Simulation summary

With GGA-PBEsol, we obtain for bct protactinium a mean density of states in a window of roughly ±0.2 eV centred on E_F of 2.433 states/eV per atom and a mean magnitude of the group velocity on the Fermi surface of 4.633 10⁵ m/s.

Calculations on Ru2Ge3 (I4/mmm) with MACE-MPA-0 (machine-learned potential) yield a min. optical phonon freq. at Γ (imag. as negative) of 64.66 cm⁻¹.

Calculations on Ga2Al2GeO8 (No. 8) (ε_[001] = +2%, uniaxial) with GGA-PBEsol yield an atomic volume of 10.5 Å³ per atom.

Calculations on diopside (calcium magnesium metasilicate) (No. 15) (+2% isotropic strain within the (001) plane) with GGA-PBEsol yield an atomic volume of 11.4 Å³ per atom. In experiments on unstrained CaMgSi2O6 (C2/c), the volume is 10.98 Å³/atom (diffraction).

With PBE+D3(BJ), we obtain for MoTaS2Se2 (No. 187) a formation energy of -0.94 eV atom⁻¹.

With GGA-PBE, we obtain for RbScTa2O6 (No. 121) a calculated bandgap of 0.00 eV.

With GGA-PBEsol, we obtain for NaAuRe2O8 (I-4) (at 1.5 GPa) a relative change in volume ΔV/V_0 of -3.405 %.

Calculations on PdNiGe2 (P21/m) (+4.5% biaxial strain in the (010) plane, other dimensions held) with GGA-PBE yield a calculated bandgap of 0.00 eV.